C3H8N10O4 (P-1): calculated and measured properties

### Volume
| source | value | notes |
|---|---|---|
| r2SCAN+rVV10 | 9.09 Å³/atom | calculated |
| measured | 9.96 Å³/atom | 163 K, diffraction |